Computed values

Task: estimate the r2SCAN result for monoclinic InGaAl2Sb2As2 (Pm).
Answer: me* 0.08 m_e

Q: What does PBEsol give for monoclinic CrF2 (chromium(II) fluoride) (P21/c) (with -1.2% equibiaxial strain applied parallel to (100))?
A: The length of lattice vector a is 3.586 Å, the lattice constant b is 4.615 Å and the c is 5.446 Å.
Measurements on CrF2 (P21/c) find a = 3.513, b = 4.713, c = 5.565 Å (293 K, powder XRD, on the paper's own axes).

Task: estimate the PBE result for HfTiO4 (P4/nbm).
Answer: average ε∞ 5.997, directionally averaged long-wavelength refractive index 2.449 and birefringence (ne − no) 0.144
Measurements on HfTiO4 (orthorhombic, Pbcn) find a refractive index of 2.2 (film, at 550 nm, annealed, XPS Hf:Ti 0.38:0.62).

Q: What does PBE give for rhombohedral CdCuSe2 (R3m) (remark: doubtful: it includes the strain energy of another functional's geometry)?
A: The E_f is -0.29 eV atom⁻¹.